Calculated properties

MgAgAs-type hafnium nickel tin by PW91 (remark: without LO-TO splitting) => ω_max(Γ) 220 cm⁻¹
tetragonal MoVC [I-4m2] by r²SCAN => enthalpy of formation -0.26 eV/atom
Al3NP2 [Imm2] by PBEsol => calculated band gap 0.22 eV
hexagonal Cu2TaHf [P-6m2] by PET-OMAD-S (machine-learned potential) => bulk modulus 137 GPa
blue gold (In2Au) by CHGNet 0.3.0 (machine-learned potential) => volume per atom 25.0 Å^3/atom; vs experimental value: volume = 22.91 Å³/atom (diffraction)
β-LiAl [Fd-3m] by r²SCAN => EPC constant λ 0.221, electronic MFP λ_e (T = 300 K) 15.57 nm
trigonal ZnBeS2 [P3m1] by PBEsol+D3(BJ) => electron effective mass m* 0.48 mₑ
layered RhLiO2 by MS2 => volume per atom 9.5 Å^3/atom
rhombohedral copper scandium oxide (CuScO2) [R-3m] by PBEsol (remark: doubtful: the cell is unstable against strain in DFT) => C11 294.8 GPa, C12 152.2 GPa, C13 104.1 GPa, C33 162.2 GPa, C44 -61.17 GPa
rhombohedral VMoC2 [R-3m] by PBEsol => lowest zone-center optical phonon frequency (negative if imaginary) 104.2 cm⁻¹
MgCdSe2 [P-4m2] by PET-MAD-S 1.6 (machine-learned potential) => Tr(κ_L)/3 at 300 K 8.652 W/(m·K), 300 K lattice thermal conductivity (LTC) transverse to the c axis 9.327 W/(m·K), κ_ph ∥ c at 300 K 7.300 W/(m·K), direction-averaged lattice contribution to the thermal conductivity at 300 K with every element isotopically pure 9.044 W/(m·K)
zinc-blende silicon carbide, at 3 GPa by LDA => electron effective mass m* 0.29 mₑ; vs experimental value: SiC (zincblende, F-43m) at ambient pressure: electron mass = 0.31 m_e